Computed values

| formula | space group | system | method | remark | result | measured |
|---|---|---|---|---|---|---|
| α-Al₄SiC₄ | - | +1% [11̄00] uniaxial strain | HSE06 hybrid DFT | - | mean transverse strain -0.199 % | - |
| NbW₂Mo | F4̄3m | - | SCAN+rVV10 | - | mean Fermi velocity 7.716 10⁵ m/s | - |
| Sc₄Au₃In | R3̄m | +2% biaxial strain parallel to (101̄0) | HSE06 hybrid DFT | - | theoretical band gap 0.00 eV | - |
| In₃Al₄P₇ | R3m | +2.4% [11̄00] uniaxial strain | r2SCAN meta-GGA | without LO-TO splitting | highest zone-center phonon frequency 468 cm⁻¹ | - |
| Mg₃La | Pm3̄m | - | HSE06 hybrid DFT | - | volume 28.3 Å³ per atom | Mg3La (Fm-3m): volume = 26.29 Å³/atom (diffraction) |
| Cu₂InGaSe₄ | I4̄2m | - | PBEsol+D3(BJ) | - | volume 22.2 Å³ per atom | - |
| copper(I) tetracyanoborate | P4̄3m | - | r2SCAN meta-GGA | - | volume 15.6 Å³ per atom | - |
| inverse Heusler Mn2RuSn | F-43m | - | DFT (PBEsol) | - | largest spin moment on one atom 2.948 μB | - |
| InZr₂Ti | P4/mmm | - | DFT (PBEsol) | - | density of states within about 0.2 eV of the Fermi level 0.934 states/eV per atom; mean Fermi velocity 2.935 10⁵ m/s; Drude plasma energy (mean over directions) 4.225 eV; Drude plasma energy (in the basal plane) 4.363 eV; Drude plasma energy (along c) 3.934 eV; resistivity times mean free path, ρλ (mean over directions) 11.94 10⁻¹⁶ Ω m² | - |
| Pb₂HgO₂I₂ | C2/m | - | GW (G₀W₀@r2SCAN) | - | theoretical smallest direct gap 3.151 eV | - |
| AlBN₂ | R3m | at 6 GPa | r2SCAN meta-GGA | - | change in volume -2.196 % | - |
| Rb₂Ca₂SbBi | P4mm | -1.5% [100] uniaxial strain | HISS+SOC | - | theoretical smallest direct gap 1.606 eV | - |
| 1T-platinum ditelluride | - | -0.5% [112̄0] uniaxial strain | DFT-LDA | - | density of states within about 0.2 eV of the Fermi level 0.429 states/eV per atom; mean Fermi velocity 6.024 10⁵ m/s; energy relative to the unstrained cell 0.221 meV/atom; uniaxial stress, positive in tension -0.503 GPa | - |
| In₂Ga₄PBi₅ | P3m1 | - | SevenNet-l3i5+D3(BJ) (machine-learned potential) | - | bulk modulus 42 GPa | - |
| B2 MnPd | - | - | DFT (PBEsol) | not the ground state | volume 14.5 Å³ per atom | volume = 15.63 Å³/atom (diffraction) |
| AlInGa₂S₄Se₂ | P1 | +2.4% [010] uniaxial strain | HSE06 hybrid DFT | - | theoretical smallest direct gap 1.790 eV; energy relative to the unstrained cell 1.802 meV/atom; uniaxial stress, positive in tension 0.969 GPa | - |
| fluorite-type strontium chloride | - | -1.2% biaxial strain parallel to (111) | DFT (PBEsol) | - | volume 27.3 Å³ per atom | unstrained SrCl2 (Fm-3m): volume = 28.30 Å³/atom (diffraction) |
| Mg₂Pd₂Al | Immm | +1.5% [001] uniaxial strain | r2SCAN meta-GGA | - | volume 17.5 Å³ per atom | - |
| nickel diselenide | P3̄m1 | - | HSE06+D3(BJ) | without LO-TO splitting | highest zone-center phonon frequency 302 cm⁻¹ | - |
| ZrSnO₄ | I4̄m2 | (001) in-plane biaxial strain of +2.4%, no out-of-plane cell relaxation | PET-OMat-S (machine-learned potential) | - | energy relative to the unstrained cell 17.80 meV/atom; mean in-plane stress, positive in tension 7.667 GPa | - |
| W2GaC | R3m | - | PET-OMAD-S (machine-learned potential) | - | volume 12.9 Å³ per atom | - |
| Bi₂Se₂IBr | Pm | +1.6% [001] uniaxial strain | r2SCAN+D4 | - | theoretical smallest direct gap 1.788 eV | - |
| BaMn₂PAs | I4mm | - | HSE06 hybrid DFT | doubtful: it relaxed to a cell whose proportions differ from the given one's by over 8% | bulk modulus 46 GPa | - |
| MgCdZn₄O₆ | P3m1 | - | r2SCAN+D3(BJ) | - | mean electron effective mass 0.23 electron masses | - |